Computed values

Q: What does r2SCAN give for monoclinic Nb13CuO33 in C2/m, monoclinic?
A: The calculated least direct gap is 1.42 eV.

Task: estimate the r2SCAN+rVV10 result for monoclinic UKBr6 in Cc, monoclinic.
Answer: calculated least direct gap 1.56 eV and calculated band gap with spin-orbit coupling 1.32 eV

Experiment gives Sn2TiO4 (P42/mbc) an optical gap of 1.5 eV (roughly, the onset of the photovoltage, at an unstated temperature, by surface photovoltage spectroscopy, on a powder).
Q: What does r2SCAN give for tetragonal Sn2TiO4 in P4_2/mbc, tetragonal?
A: The calculated least direct gap is 1.28 eV and the calculated band gap with spin-orbit coupling is 1.22 eV.

Task: estimate the r2SCAN+rVV10 result for InAl2As3 in Cc.
Answer: calculated least direct gap 1.74 eV